Computed values

crystal	space group	system	functional	remark	result	experimental value
HfSnO4	Cmmm, no. 65	yttrium dopant on a hafnium site, 1 in 4	LDA	-	calculated widest gap near the Fermi level 1.907 eV; calculated gap between filled and empty levels 0.000 eV	-
chalcopyrite BeSiAs2	I-42d	Ge substituting for As, 1 in 16	HSE06	doubtful: the moment doesn't fit the electron count, so bands are partly filled on this k-mesh	calculated widest gap near the Fermi level 0.965 eV; calculated gap between filled and empty levels 0.000 eV; net spin moment of the cell 0.738 μB; largest spin moment on one atom 0.172 μB	-
SnC	P63mc, no. 186	neutral interstitial copper, 32-atom cell	GGA-PBE	-	calculated widest gap near the Fermi level 0.534 eV; calculated gap between filled and empty levels 0.000 eV	-
Cu2O	Pn-3m	Mg substituting for Cu, 25% Mg	HSE06	-	calculated widest gap near the Fermi level 1.149 eV; calculated gap between filled and empty levels 0.000 eV	undoped Cu2O (cuprite, Pn-3m): band gap 2.1 eV
CaCdF4	R-3m, no. 166	neutral cadmium-on-calcium antisite, 24-atom cell	HSE06@PBE	-	calculated widest gap near the Fermi level 6.048 eV; calculated gap between filled and empty levels 6.048 eV	-
Pb3ZrTi2O9	P4mm, no. 99	indium dopant on a lead site (site 3 of 3), 1 in 6	HSE06	-	calculated widest gap near the Fermi level 0.355 eV; calculated gap between filled and empty levels 0.000 eV	-
Mg4ZnO5	C2/m, no. 12	neutral vacancy on the oxygen sublattice (next to 5 Mg and 1 Zn), 30-atom cell	GGA-PBEsol	-	calculated widest gap near the Fermi level 2.751 eV; calculated gap between filled and empty levels 2.751 eV	-
beta-MgCl2	-	neutral vacancy on the chlorine sublattice, under +1% of biaxial strain in the (0001) plane, 72-atom cell	HSE06	-	calculated widest gap near the Fermi level 3.829 eV; calculated gap between filled and empty levels 1.794 eV; net spin moment of the cell 1 μB; largest spin moment on one atom 0.033 μB	undoped MgCl2 (R-3m): band gap 9.2 eV
CaCdSi2O6	C2/c, no. 15	neutral vacancy on the oxygen sublattice (site 1 of 3), 40-atom cell	B3LYP	-	calculated widest gap near the Fermi level 5.131 eV; calculated gap between filled and empty levels 5.131 eV	-
CdZn2S2Se	P3m1, no. 156	-	HSE06	-	calculated widest gap near the Fermi level 2.375 eV; calculated gap between filled and empty levels 2.375 eV	-
ferroelectric orthorhombic HfO2	-	-	HSE06@PBE	-	calculated widest gap near the Fermi level 6.301 eV; calculated gap between filled and empty levels 6.301 eV	HfO2 (phase not stated): band gap 5.68 eV
Ca2GeO4	P21/c	neutral Ge-on-Ca antisite (site 2 of 2), 28-atom cell	r²SCAN	-	calculated widest gap near the Fermi level 3.713 eV; calculated gap between filled and empty levels 3.713 eV	-
2H-MoS2	P63/mmc	-	HSE06	-	calculated widest gap near the Fermi level 1.344 eV; calculated gap between filled and empty levels 1.344 eV	-
LiGe2N3	Cmc21, no. 36	antimony dopant on a germanium site, 1 in 12	LDA	-	calculated widest gap near the Fermi level 1.915 eV; calculated gap between filled and empty levels 0.000 eV	undoped LiGe2N3 (Cmc21): band gap 3.9 eV (powder, diffuse reflectance)
Mg3ZnO4	R-3m	Al substituting for Zn, 16.7% Al	PBEsol+D3(BJ)	-	calculated widest gap near the Fermi level 2.954 eV; calculated gap between filled and empty levels 0.000 eV	-
InGaAl2O6	R3, no. 146	neutral aluminum-on-indium antisite, 40-atom cell	HSE06@PBE	-	calculated widest gap near the Fermi level 4.930 eV; calculated gap between filled and empty levels 4.930 eV	-